Simulation summary

half-Heusler HfNiSn in F-43m / DFT-LDA / theoretical band gap E_g 0.40 eV [measured: band gap = 0.49 eV (roughly, above 200 K, from the activation of conduction, on a single crystal)]
YRu₂Si₂ in I4/mmm, at 12 GPa / DFT-LDA / theoretical band gap E_g 0.00 eV